First-principles data

LDA run on ZrTiO4 (C2/m), -1.5% biaxial strain in the (001) plane finished: computed direct band gap = 2.891 eV [measured: unstrained ZrTiO4 (alloy, Pbcn): band gap 3.65 eV (diffuse reflectance at room temperature)]